Calculated properties

In the lab, unstrained Y2C (R-3m) shows a volume of 22.71 Å³/atom (diffraction).
Q: What does HSE give for anti-CdCl2-type Y$_{2}$C (-1.6% biaxial strain in the (0001) plane)?
A: The volume is 22 Å³/atom.

Task: estimate the PET-OMAD-S+D3(BJ) (machine-learned potential) result for MgHgZnS$_{3}$ (#156).
Answer: volume 22 Å³/atom

Q: What does HSE give for HfTiSi (P4/nmm) (+0.8% uniaxial strain along [110])?
A: The density of states within about 0.2 eV of the Fermi level is 0.605 states/eV per atom, the energy relative to the unstrained cell is 0.614 meV/atom and the uniaxial stress, positive in tension is 1.513 GPa.

Task: estimate the MS-B86bl result for K$_{2}$SrMgBi$_{2}$ (#115).
Answer: volume 41 Å³/atom

Q: What does BEEF-vdW give for NbIn$_{3}$ (#139) (remark: without LO-TO splitting)?
A: The top optical phonon is 169 cm-1.

Task: estimate the HSE result for BeHg$_{2}$ZnTe$_{4}$ (#160).
Answer: calculated smallest direct gap 0.835 eV

Task: estimate the GGA-PBEsol result for ZrTiFeAl$_{3}$ (#160).
Answer: energy of formation -0.4 eV/atom

Task: estimate the HSE result for MgCd2Hg2Se5 (I-4m2) (-1.2% uniaxial strain along [110]) (remark: without LO-TO splitting).
Answer: top optical phonon 297 cm-1

Task: estimate the PET-MAD-S 1.6 (machine-learned potential) result for VGeP (#129) (on the lattice of TaGeP) (remark: without LO-TO splitting).
Answer: top optical phonon 326 cm-1

Q: What does SevenNet-0 (machine-learned potential) give for Al4TiO8 (C2/m)?
A: The volume is 10 Å³/atom.

Q: What does r2SCAN+D3(BJ) give for NbS2F2 (P-1) (at 2 GPa)?
A: The volume is 16 Å³/atom.

Task: estimate the GGA-PBEsol result for CrRh$_{4}$ (#87).
Answer: density of states within about 0.2 eV of the Fermi level 1.131 states/eV per atom, spin polarisation near the Fermi level 9.98 %, shear modulus (Hill average) 160.0 GPa, Young's modulus (Hill average) 398.4 GPa, elastic constant C11 452.1 GPa and elastic constant C12 146.7 GPa

Task: estimate the PET-OMat-S (machine-learned potential) result for Ti$_{2}$Au (#139).
Answer: volume 17 Å³/atom

Q: What does PBEsol+DMFT give for HfZrRu2Sb2 (P-4m2)?
A: The largest lasting moment of a d shell in the paramagnet is 0.124 μB, the largest instantaneous moment of a d shell is 1.445 μB and the mass enhancement of the quasiparticles is 1.073.

Q: What does WC give for LiInSnTe$_{3}$Se (#1)?
A: The hole mass (harmonic mean over directions) is 0.252 m_e.

Q: What does rVV10 give for GeSbSe$_{3}$ (#148)?
A: The lowest optical phonon at the zone centre (negative if imaginary) is 34.52 cm⁻¹.

Task: estimate the rSCAN result for KNa$_{2}$Sb (#225).
Answer: volume 29 Å³/atom

Q: What does GGA-PBEsol give for CdNiSnSe4 (I-4) (on the lattice of CdZnSnSe4)?
A: The lowest optical phonon at the zone centre (negative if imaginary) is 51.81 cm⁻¹.

Q: What does r²SCAN give for Pb$_{4}$O$_{2}$SBr$_{2}$ (#12)?
A: The lowest optical phonon at the zone centre (negative if imaginary) is 43.73 cm⁻¹, the mean electronic relative permittivity is 6.122 and the long-wavelength refractive index (mean over directions) is 2.474.

Q: What does rev-vdW-DF2+U give for Sc$_{3}$VO$_{4}$Br$_{4}$ (#42) (at 6 GPa)?
A: The net moment is 0.2 μB/atom.

Q: What does DD-r2SCANH give for BaPtSO$_{6}$ (#149)?
A: The calculated band gap is 4.7 eV.

Task: estimate the r²SCAN result for InGaYP3 (P63mc) (remark: without LO-TO splitting).
Answer: top optical phonon 366 cm-1

Q: What does MACE-MPA-0 (machine-learned potential) give for Li2CdI4 (Cmmm)?
A: The shear modulus (Hill average) is 7.87 GPa, the Young's modulus (Hill average) is 20.28 GPa, the highest zone-centre vibration of the computed cell is 251.7 cm⁻¹, the Poisson's ratio (Hill average) is 0.288, the longitudinal speed of sound in a polycrystal is 2.401 km/s and the transverse speed of sound in a polycrystal is 1.309 km/s.

Task: estimate the HSE result for BaIrSiO$_{6}$ (#149).
Answer: volume 14 Å³/atom